Calculated properties

crystal; space group; lab value; method; volume per atom [A^3/atom]
AlCuInMn; P4mm; -; PBE; 15.3
CGe₂Si; P3m1; -; PET-OMAD-S (machine-learned potential); 16.3
fluorite cadmium fluoride; Fm3̄m; volume = 13.03 Å³/atom (diffraction); PET-OMAD-S (machine-learned potential); 13.1
ordered ZnS₀.₅Se₀.₅; R3m; -; PBEsol; 20.7